DFT results

formula; space group; system; theory; result; experiment
ReHfBa2O6; Pmma, #51; -; DFT-r2SCAN; "maximum local moment m_max 1.28 μB; saturation magnetization 0.00 T; lowest energy among non-FM spin configurations, referenced to FM -274 meV per magnetic atom"; -
double perovskite MoCaBa2O6; -; -; r2SCAN+rVV10; "ρ_calc 5.76 g/cm^3; energy above the convex hull of competing phases -49 meV/atom; cohesive energy of the solid 5.99 eV per atom"; -
MoVFeO7; P-1, #2; -; r2SCAN+U; enthalpy of formation -1.97 eV per atom; -
Rb4AuTlSn3; Cc; -; DFT-PBE; "ρ_calc 4.92 g/cm^3; energy above the convex hull of competing phases -23 meV/atom; cohesive energy of the solid 2.26 eV per atom"; -
NiLi2O3; Immm, #71; -; DFT-HSE06; calculated VBM–CBM gap 0.00 eV; -
AcPO4; P6222, #180; -; DFT-HSE06; calculated minimum direct band gap 6.68 eV; -
tetragonal ReCsO4; I41/a, #88; -; r2SCANh; calculated VBM–CBM gap 5.80 eV; -
Cs2NaLaP2; Ibam; start: r²SCAN; G₀W₀@r2SCAN; "min. E_g^dir (G0W0, r2SCAN start) 2.28 eV; energy of the minimum direct gap above E_g in r²SCAN-based G₀W₀ 0.00 eV"; -
rock-salt LaP; -; -; HSEsol; enthalpy of formation -1.77 eV per atom; formation enthalpy -72.2 kcal/mol (NaCl type)
cubic double perovskite NbAlSr2O6; -; -; DFT-r2SCAN; "−ΔE_rxn with Si(s) 1.16 eV per Si atom; weight gain in the first step of silicon uptake 13.3 %"; -
TiCeB4; P6/mmm, #191; -; DFT-r2SCAN; enthalpy of formation -0.83 eV per atom; -
Na3Sc(BO3)2; P-1; -; the RPA on the volume (on PBEsol's orbitals); RPA atomic volume 11.13 A^3/atom; Na3Sc(BO3)2 (P21/c): volume 11.13 Å³/atom (153 K, diffraction)
Cu3Mn2Ge3; P63/mcm, #193; -; DFT-r2SCAN; "maximum local moment m_max 3.76 μB; saturation magnetization 0.00 T; abs((N_↑ − N_↓)/(N_↑ + N_↓)) at E_F 0.0 %; lowest energy among non-FM spin configurations, referenced to FM -19 meV per magnetic atom"; -
TaLuO4; I41/a, #88; -; DFT-r2SCAN; magnetic moment per atom 0.00 Bohr magnetons per atom; -
LuBaNaCl6; P-31c, #163; -; DFT-PBE; "ρ_calc 3.20 g/cm^3; energy above the convex hull of competing phases 7 meV/atom; cohesive energy of the solid 4.04 eV per atom"; -
Al2SrTe4; I422, #97; -; DFT-HSE06; calculated minimum direct band gap 2.32 eV; -
RbP2N3Se; P21, #4; -; r2SCAN+rVV10; magnetic moment per atom 0.00 Bohr magnetons per atom; -
AlMnLiO4; Imma, #74; -; r2SCAN+U; "maximum local moment m_max 2.67 μB; saturation magnetization 0.00 T; lowest energy among non-FM spin configurations, referenced to FM -2 meV per magnetic atom"; -
BiAuCaCs2; P4/nmm, #129; -; DFT-PBE; cell volume per atom 50.1 A^3/atom; -
CuO; P4/mbm, #127; -; DFT-r2SCAN; cell volume per atom 10.2 A^3/atom; CuO (C2/c): volume 10.13 Å³/atom (diffraction)
Sr2Li11N5; Cmmm, #65; -; DFT-r2SCAN; "ρ_calc 2.22 g/cm^3; energy above the convex hull of competing phases 39 meV/atom; cohesive energy of the solid 2.97 eV per atom"; -
AuPdSb4; P2/m, #10; -; DFT-r2SCAN; bulk modulus K 86 GPa; -
MoFe7O12; P1, #1; -; r2SCAN+U; "ρ_calc 5.09 g/cm^3; energy above the convex hull of competing phases 63 meV/atom"; -
TaTl3S4; I-43m, #217; -; optB86b-vdW; "ρ_calc 6.78 g/cm^3; energy above the convex hull of competing phases -33 meV/atom"; -